Computed values

Formula, Space group, Case, Method, Result, experiment
cubic Ca₂HgGa, Fm3̄m, -, r²SCAN, net magnetization 0.00 μB per atom, -
rhombohedral Mg₃Se₂I₂, R3̄m, -, HSE, computed Eg^dir 3.68 eV; computed band gap in the presence of spin-orbit coupling 2.75 eV, -
triclinic La₁₂PuW₅O₃₆, P1̄, -, r²SCAN, ρ 6.68 g/cm^3; atomization energy per atom 6.78 eV/atom, -
orthorhombic manganese aluminum, Pmma, -, r²SCAN, ρ 4.84 g/cm^3; energy relative to competing phases 32 meV/atom; atomization energy per atom 3.70 eV/atom; total density of states (TDOS) at EF 0.47 per eV per atom, "MnAl (τ (L1_0), P4/mmm): density = 5.2 g/cm³"
monoclinic germanium, C2/m, -, "a learned potential, on a structure that the potential relaxed and DFT didn't", "MLIP-relaxed volume (no DFT relaxation) 22.73 Å3/atom; MLIP formation energy (MLIP-relaxed structure, no DFT relaxation) 0.113 eV/atom; MLIP energy above competing phases (MLIP-relaxed structure, no DFT relaxation) 113 meV/atom", "Ge (Fd-3m): volume = 22.64 Å³/atom (298 K, diffraction)"
orthorhombic Cs₃SiB₁₁H₂, Cmcm, -, r2SCAN+rVV10, shear modulus μ 29 GPa; E 73 GPa, -
Zr6Mo12O47Se, Cm, -, r2SCAN+rVV10, shear modulus μ 20 GPa; E 48 GPa, -
A15 V₃Pt(1 1 1) surface, Pm3̄n, -, r²SCAN, surface energy 2.85 J/m2, -
Pd6SiAs, Pmc21, -, MS2, volume per atom 14.8 Å3/atom, -
tetragonal LiBa₂Th₂ONF₈, I4̄m2, -, a fit to the RPA's screening (on r2SCAN's bands), screening wavenumber 1.42 Å⁻¹, -
trigonal KNaBaBi₃ReO₁₃(0001) surface, P3̄, -, "HSE06, as a correction to r2SCAN+rVV10", "ionization energy (HSE06) 9.39 eV; EA (HSE06, most stable surface) 6.69 eV", -
orthorhombic Nb₇O₈(0 1 0) surface, Cmmm, -, r²SCAN, surface energy 0.62 J/m2, -
rhombohedral K₃Zr(SO₄)₃F, R3, -, HSE, enthalpy of formation -1.99 eV/atom, -
tetragonal ScAu₂, I4/mmm, -, r²SCAN, minimum over directions of the r2SCAN phonon-limited resistivity ρ at 300 K 9.53 micro-ohm cm; resistivity ratio of the least conductive to the most conductive direction at the r2SCAN level 1.18; phonon-limited resistivity at 77 K from the Ziman formula (r2SCAN) 1.88 micro-ohm cm; temperature coefficient of the phonon-limited resistivity at 300 K in r2SCAN 0.354 % per K; Drude momentum relaxation time at T = 300 K calculated with r²SCAN 22.8 fs; r2SCAN plasma frequency 4.62 eV, -
tetragonal ScPaHf₂₃Si₇O₆₄, P4̄2m, -, r²SCAN, net magnetization 0.00 μB per atom, -
monoclinic CaLaCoNiAl₄, P2₁/m, -, GGA-PBEsol, computed bandgap 0.00 eV, -
L-antimony(III) oxyfluoride, -, -, r2SCAN+rVV10, energy gain upon hole self-trapping 0.22 eV; ε_STH − ε_VBM 1.36 eV, -
monoclinic BePtBr₆, Cm, -, r²SCAN, enthalpy of formation -0.57 eV/atom, -
hermannroseite (CaCu(PO₄)(OH)), -, (1 0 1)-oriented surface, r²SCAN, surface energy 0.82 J/m2, -
orthorhombic FeGaSiO₅, Pnma, -, r²SCAN, volume per atom 11.6 Å3/atom, -
trigonal Mg₁₀(CN₂)₉BrCl, P3m1, -, r2SCAN+rVV10, computed bandgap 2.61 eV, -
triclinic SrPbIn₂Ge₈N₁₄, P1, -, r²SCAN, ρ 6.48 g/cm^3; energy relative to competing phases 37 meV/atom; atomization energy per atom 4.32 eV/atom, -
low-temperature tetragonal La₂NiO₄(1 1 1) surface, -, -, r²SCAN, surface energy 1.06 J/m2, -
monoclinic Se₃S, C2, -, HSE, computed Eg^dir 2.06 eV; computed band gap in the presence of spin-orbit coupling 1.84 eV, -